perovskite TiEuO$_{3}$ (space group Pm-3m, #221) by rev-vdW-DF2 => bulk modulus B$_{0}$ 187 GPa; vs measured: bulk modulus 180.9 GPa (cubic perovskite, powder, 300 K, high-pressure x-ray diffraction)